Calculated properties

At the BLYP level, Ga₂In₃N₆Sc [Cm, no. 8] (remark: doubtful) shows a hole mass (harmonic mean over directions) of 1.292 m_e.

At the EAM (force field) level, Ag₂CoCu [P2/m, no. 10] (+1.6% biaxial strain parallel to (010)) shows an energy relative to the unstrained cell of 4.940 meV/atom and a mean in-plane stress, positive in tension of 3.362 GPa.

At the PBEsol level, SnGe3 [P63mc] (remark: doubtful: it includes the strain energy of another functional's geometry) shows an energy of formation of 0.06 eV per atom.

At the SevenNet-0 (machine-learned potential) level, Ge₂Ni₂Pd₃SiV [Pm, no. 6] (+2.4% biaxial strain parallel to (001)) shows a volume of 14.0 Å³ per atom.

According to PET-OMAD-S (machine-learned potential), strontium hafnium oxide (SrHfO₃) [P4/mbm, no. 127] ((110) in-plane biaxial strain of -4.5%, no out-of-plane cell relaxation) has an energy relative to the unstrained cell of 82.95 meV/atom and a mean in-plane stress, positive in tension of -24.65 GPa.

At the PBE level, Mo₂Si₆V [Fmmm, no. 69] (-1.5% biaxial strain parallel to (100)) shows a longest distance from V to its first shell of neighbours of 2.615 Å and a strain normal to the (100) plane of 0.498 %.

According to MACE-MPA-0 (machine-learned potential), CoMnNi₆ [Pmm2, no. 25] (remark: without LO-TO splitting) has a top optical phonon of 269 cm⁻¹.

According to TPSS, WC-type niobium(III) nitride has a density of states within about 0.2 eV of the Fermi level of 0.102 states/eV per atom.

According to PBEsol, CsCl-type CsI [Pm-3m] (remark: without LO-TO splitting) has a top optical phonon of 58 cm⁻¹. In experiments on CsI (Pm-3m), the highest zone-centre phonon is 63.71 cm⁻¹ (measured phonon dispersion).

According to PET-OMat-S (machine-learned potential), AlInN₄Sc₂ [R-3m, no. 166] has a lowest optical phonon at the zone centre (negative if imaginary) of 109.0 cm⁻¹.

According to PBEsol, Hg4S3Te [P-4m2] (Pmm2 order) has a lattice constant a of 4.289 Å, a lattice constant c of 12.01 Å, a density of 7.710 g/cm³ and a mean distance to the nearest neighbour of 2.594 Å.

At the r2SCAN+rVV10 level, CuAu-I ordered As₂GaIn [P-4m2, no. 115] shows a volume of 25.2 Å³ per atom.

At the revPBE level, N₃VW₂ [Immm, no. 71] (remark: not the ground state) shows a net moment of 0.31 μB per atom.

According to rSCAN, wolframite-type scandium orthoniobate (+2% biaxial strain parallel to (001)) has an energy relative to the unstrained cell of 8.022 meV/atom and a mean in-plane stress, positive in tension of 5.659 GPa.

According to r2SCAN, O₆PbSn₂Zr [Fm-3m, no. 225] has a computed smallest direct gap of 2.153 eV.

According to MACE-MPA-0 (machine-learned potential), Ge2CO6 [C222] has a volume of 13.4 Å³ per atom.